First-principles data

Nb8Al2C3N3 (space group P-3m1) (+2.25% uniaxial strain along [0001], other dimensions held) was studied in MACE-MPA-0 (machine-learned potential), where its strain-induced change in total energy equals 6.342 meV/atom and its σ_uniaxial (tensile > 0) equals 6.794 GPa.
When Re3B (Cmcm) at ambient pressure is measured, the volume is 12.21 Å³/atom (diffraction). the rhenium boride Re3B (space group Cmcm) (pressure: 12 GPa) was studied in PBE+rVV10L, where its V/N equals 12.1 Å^3/atom.
the strontium titanium ruthenium oxide Sr2TiRuO6 (space group P4/mmm) (pressure: 10 GPa) was studied in DFT (PBE), where its V/N equals 11.7 Å^3/atom.
Within DFT-LDA, ordered In0.5Ga0.5N (space group P3m1) is found to have a V/N of 13.1 Å^3/atom.
Within r2SCAN+rVV10, NbMoN2 (space group P-3m1) (+2% biaxial strain in the (0001) plane, other dimensions held) is found to have a density of states within about 0.2 eV of the Fermi energy of 0.414 states/eV per atom and a mean Fermi speed of 5.692 10⁵ m/s.
Within GW (G0W0@LDA), KNbO3 (potassium niobium oxide) (space group Pm-3m) (-1% (001) biaxial strain) is found to have a computed lowest direct band-gap energy E_dir of 3.359 eV.
Within HSE06@PBE, ordered Mg1.5Zn1.5Al2N4 (space group C2) ([010] axis strained uniaxially by +1.5%) is found to have a computed band gap of 3.14 eV.
Sn2ZrTiO6 (space group Amm2) was studied in DFT (PBE), where its V/N equals 14.6 Å^3/atom.
ordered Hf0.25Zr0.25Ti0.5O2 (space group Pmm2) was studied in DFT (PBEsol), where its ΔH_f equals -3.22 eV per atom.
Within PET-OMat-S (machine-learned potential), ordered GaSb0.75P0.25 (space group P-43m) (+1% (001) biaxial strain) is found to have a strain-induced change in total energy of 1.391 meV/atom and a mean in-plane stress (negative in compression) of 0.791 GPa.
HgZnSe2 (space group P3m1) was studied in DFT (PBE), where its B_0 equals 48 GPa.
ordered Cd0.4Hg0.4Zn0.2Te (space group R3m) (+0.75% (0001) biaxial strain) was studied in DFT (PBE), where its computed band gap equals 0.00 eV.
AlNbO4 (space group Imm2) was studied in DFT (PBE), where its V/N equals 17.0 Å^3/atom.
A 2D form of BiSbSe3 was studied in MS2, where its IP equals 5.74 eV.
ordered NiSe0.5Te0.5 (space group P-3m1) was studied in PW91 (remark: doubtful), where its density of states within about 0.2 eV of the Fermi energy equals 0.634 states/eV per atom.
When NiAl (B2, Pm-3m) is measured, the melting point is 1682 °C (DTA). NiAl (nickel monoaluminide) (space group P2_13) was studied in DFT (r2SCAN), where its density of states within about 0.2 eV of the Fermi energy equals 0.273 states/eV per atom and its melting temperature T_m equals 1645 K.
Within MACE-MPA-0 (machine-learned potential), CSi7 (space group Amm2) (+2.4% (100) biaxial strain) is found to have a strain-induced change in total energy of 10.61 meV/atom and a mean in-plane stress (negative in compression) of 3.843 GPa.
the Mn-Fe-Co compound MnFe3Co4 (space group Cm) (+0.8% (001) biaxial strain) was studied in DFT (PBEsol), where its V/N equals 11.0 Å^3/atom.
Within DFT (PBE), AgIn (space group P3m1) (remark: doubtful) is found to have a density of states within about 0.2 eV of the Fermi energy of 0.341 states/eV per atom and a mean Fermi speed of 10.15 10⁵ m/s.
the La-Ca compound LaCa (space group P4/mmm) was studied in SevenNet-0 (machine-learned potential), where its V/N equals 39.6 Å^3/atom.
Within PW91, Cd2AsCl (space group P3m1) is found to have a min. optical phonon freq. at Γ (imag. as negative) of 28.24 cm⁻¹.
Measurements on MoP (P-6m2) at ambient pressure find a = 3.22, c = 3.19 Å. Measurements on MoP (hexagonal, P-6m2) at ambient pressure find a density of 7.34 g/cm³ (298 K). WC-type molybdenum monophosphide (pressure: 2.5 GPa) was studied in DFT (PBEsol), where its a equals 3.194 Å, its lattice constant c equals 3.168 Å, its density equals 7.529 g/cm3, its mean distance to the closest neighbouring atom equals 2.431 Å, its distance from molybdenum to the closest atom in its first coordination shell equals 2.431 Å and its longest Mo bond length in the first coordination shell equals 2.431 Å.
Within PET-OMAD-S (machine-learned potential), Cd4NSbBr2 (space group I-4m2) is found to have a ΔH_f of -0.01 eV per atom.
Within SevenNet-0+D3(BJ) (machine-learned potential), ZrGeSi2O8 (space group I-4) is found to have a min. optical phonon freq. at Γ (imag. as negative) of -71.42 cm⁻¹.
Within DFT-LDA, FeB-type TiSi (space group Pnma) (at 7.5 GPa) is found to have a V/N of 13.6 Å^3/atom.
the cadmium tin oxide CdSnO2 (space group Imma) was studied in r2SCAN+rVV10, where its computed lowest direct band-gap energy E_dir equals 1.132 eV.
Within Tersoff (force field), wurtzite gallium(III) arsenide (-3% (0001) biaxial strain) is found to have a strain-induced change in total energy of 18.52 meV/atom and a mean in-plane stress (negative in compression) of -4.543 GPa.
Within PBE+D3, KMgH3 (potassium magnesium hydride) (space group Pm-3m) (+0.75% (001) biaxial strain) is found to have a min. optical phonon freq. at Γ (imag. as negative) of 177.5 cm⁻¹.
Within DFT (r2SCAN), ordered TaMoSe0.5Te3.5 (space group P3m1) (remark: doubtful: it includes the strain energy of another functional's geometry) is found to have a ΔH_f of -0.40 eV per atom.
RePBr (space group P-6m2) was studied in rVV10, where its ΔH_f equals 0.27 eV per atom.
In experiments on Si3N4 (amorphous), the band gap is 5.0 eV (298 K). Within HSE06@PBE, beta-trisilicon tetranitride (P63 before optimization) is found to have a computed band gap of 5.79 eV.
the Co-Mg compound CoMg2 (space group P-3m1) was studied in DFT (PBEsol), where its net magnetization equals 0.38 μB/atom.